YNiAs (P-6m2) / LDA / average volume per atom 17.3 Å³/atom
ScPS2Se2 (C2) / N12 / effective mass of electrons 1.14 mₑ
Li2InAlSe3S (Cm) / r²SCAN / highest phonon frequency at q = 0 for the cell used in the calculation 423.7 cm⁻¹ / mixing energy relative to Li2InAlSe4 and Li2InAlS4 in the I-42m structure 2.627 meV/atom
AgZnVO4 (I-4) / r²SCAN / average volume per atom 15.2 Å³/atom
NiMoO3 (R-3), -2% biaxial strain in the (0001) plane / PET-OMat-S (machine-learned potential) (remark: doubtful: it relaxed to a cell whose proportions differ from the given one's by over 8%; without LO-TO splitting) / highest-frequency Γ mode without LO–TO splitting 623 cm⁻¹
Na2NiZnO4 (P2/m), +2.4% uniaxial strain along [100], other dimensions held / PBEsol / min. optical phonon freq. at Γ (imag. as negative) 111.9 cm⁻¹
Ga6AlBi7 (R3m) / r²SCAN / average volume per atom 32.1 Å³/atom
PdZn2 (P-3m1) / PBEsol / average volume per atom 14.2 Å³/atom
YNiHgSn2 (I-4m2) / HISS / average volume per atom 22.1 Å³/atom
AuAlS2 (P2/c), +2.25% uniaxial strain along [001] / HSE06 (remark: without LO-TO splitting) / highest-frequency Γ mode without LO–TO splitting 437 cm⁻¹
wurtzite indium arsenide (P6_3mc), +1.6% uniaxial strain along [0001], other dimensions held / PET-MAD-S 1.6+D3(BJ) (machine-learned potential) / min. optical phonon freq. at Γ (imag. as negative) 49.81 cm⁻¹
TaTi2Ru (P4/mmm) / PET-OMat-S (machine-learned potential) / min. optical phonon freq. at Γ (imag. as negative) 126.7 cm⁻¹
ScAl2N3 (Cmc21) / PBEsol / min. optical phonon freq. at Γ (imag. as negative) 107.2 cm⁻¹ / lattice thermal conductivity (κ_xx + κ_yy + κ_zz)/3 at 300 K 59.85 W/(m K) / average lattice thermal conductivity of the isotopically pure crystal at 300 K 59.88 W/(m K)
TiMo3Si2C6 (P3m1) / MACE-MPA-0 (machine-learned potential) (remark: without LO-TO splitting) / highest-frequency Γ mode without LO–TO splitting 653 cm⁻¹
CaPtAl2 (R3m) / WC / calculated bandgap 0.00 eV
2H-silicon carbide / PBEsol (remark: without LO-TO splitting) / highest-frequency Γ mode without LO–TO splitting 826 cm⁻¹ [experiment: SiC (3C (zinc blende), F-43m): highest zone-centre phonon = 797.5 cm⁻¹ (292 K, FTIR reflectance)]
tetradymite-type Sb2SeTe2 (R-3m), +6.75% shear strain between [1-100] and [0001] / sX-LDA / E_strained − E_unstrained 7.435 meV/atom / shear stress 0.925 GPa
Nb4Pt (I4/m) / PET-OMat-S (machine-learned potential) / G_VRH 58.19 GPa / Young's modulus (Voigt–Reuss–Hill average) 158.1 GPa / elastic modulus C11 269.2 GPa / elastic modulus C12 137.9 GPa / elastic modulus C13 151.3 GPa / elastic modulus C33 254.8 GPa
TiIrRhPt (Pmmm), +3% uniaxial strain along [100], other dimensions held / r²SCAN / nearest-neighbor distance averaged over all atoms 2.745 Å / shortest Pt nearest-neighbour distance 2.745 Å / maximum distance from Pt to its first-shell neighbors 2.766 Å
In2Al2P3As (P-4m2), +1.5% uniaxial strain along [110] / HSE06 / calculated bandgap 1.85 eV
rock-salt ZrN (Fm-3m), -1.6% biaxial strain in the (111) plane / r²SCAN-L (remark: doubtful) / E_strained − E_unstrained 8.268 meV/atom
ordered MgS0.6Se0.4 (Cm) / r²SCAN+D4 / average volume per atom 23.8 Å³/atom
Ag2Ga2GeO6 (C2/m), at 3 GPa / HSE06 / average volume per atom 12.4 Å³/atom
FrAu2CuTe2 (C2/m) / r²SCAN+D3(BJ) (remark: doubtful: it includes the strain energy of another functional's geometry) / formation energy from the elements -0.36 eV/atom